First-principles data

Within PET-MAD-S 1.6 (machine-learned potential), tetragonal Cs<sub>2</sub>SnCl<sub>4</sub>Br<sub>2</sub> [I4/mmm, tetragonal] is found to have an elastic constant C44 of 8.22 GPa, a Poisson's ratio (Hill average) of 0.273, a longitudinal speed of sound in a polycrystal of 2.285 km/s, a transverse speed of sound in a polycrystal of 1.276 km/s and an elastic Debye temperature of 131.3 K.
Ga3N2As [P3m1] was studied in mBEEF, where its density of states within about 0.4 eV of the Fermi level equals 0.080 states/eV per atom.
tetragonal ordered CdSe<sub>0.125</sub>Te<sub>0.875</sub> [P-4m2, tetragonal] was studied in PET-OMat-S (machine-learned potential), where its volume equals 35.5 Å³ per atom.
Within r2SCAN, tetragonal ordered CdS<sub>0.2</sub>Te<sub>0.8</sub> [I-4, tetragonal] (remark: without LO-TO splitting) is found to have a highest zone-center phonon of 252 cm⁻¹.
monoclinic ordered Cs<sub>0.5</sub>Rb<sub>0.5</sub>KAuP [Pm, monoclinic] was studied in PBEsol+D3(BJ), where its formation energy equals -0.50 eV per atom.
SrLaPt2As2 [P-3m1] was studied in PBEsol, where its formation energy equals -1.17 eV per atom.
tetragonal RhIn<sub>2</sub> [I4/mcm, tetragonal] was studied in PBEsol, where its volume equals 19.5 Å³ per atom.
rhombohedral CsLi<sub>2</sub>BiBr<sub>6</sub> [R-3, rhombohedral] (-1% biaxial strain in the (10-10) plane) was studied in PBEsol, where its energy relative to the unstrained cell equals 0.566 meV/atom and its mean in-plane stress, positive in tension equals -0.258 GPa.
Within PBEsol, La4Al3Ga [Cm] is found to have a density of 5.291 g/cm³, a mean distance to the nearest neighbour of 2.911 Å, a lattice constant a of 8.983 Å, a lattice constant b of 8.512 Å, a lattice constant c of 6.215 Å and a β of the conventional cell of 111.1 °.
Within HSE06, tetragonal CuAlSnS<sub>4</sub> [I-4, tetragonal] is found to have a calculated smallest direct gap of 2.469 eV.
Within optB88-vdW, PdMgF6 [R-3] is found to have a volume of 12.0 Å³ per atom. Measurements on it find a volume of 12.06 Å³/atom (diffraction).
rhombohedral LaAuPdIn [R3m, rhombohedral] was studied in PBEsol, where its lowest optical phonon at the zone centre (negative if imaginary) equals 50.31 cm⁻¹, its resistivity from phonons at 300 K (in the basal plane) equals 25.85 μΩ cm, its resistivity from phonons at 300 K (along c) equals 69.47 μΩ cm, its electron-phonon coupling constant λ equals 0.775 and its electrons' mean free path at 300 K equals 4.315 nm.
hexagonal MoSiC<sub>2</sub> [P6<sub>3</sub>mc, hexagonal] was studied in SCAN, where its volume equals 11.6 Å³ per atom.
L12 TiIr<sub>3</sub> was studied in vdW-DF-C09, where its volume equals 14.1 Å³ per atom. In the lab, it shows a volume of 14.36 Å³/atom (diffraction).
orthorhombic Ti<sub>2</sub>TaSn [Ama2, orthorhombic] was studied in r2SCAN, where its density equals 9.075 g/cm³, its mean distance to the nearest neighbour equals 2.686 Å, its lattice constant a equals 5.221 Å, its lattice constant b equals 7.586 Å, its lattice constant c equals 7.307 Å and its mean distance from the Ta site to its 14 nearest neighbours equals 3.043 Å.
orthorhombic LaRhPdAu [Pmmm, orthorhombic] was studied in vdW-DF3-opt1, where its density of states within about 0.2 eV of the Fermi level equals 0.426 states/eV per atom and its mean Fermi velocity equals 5.005 10⁵ m/s.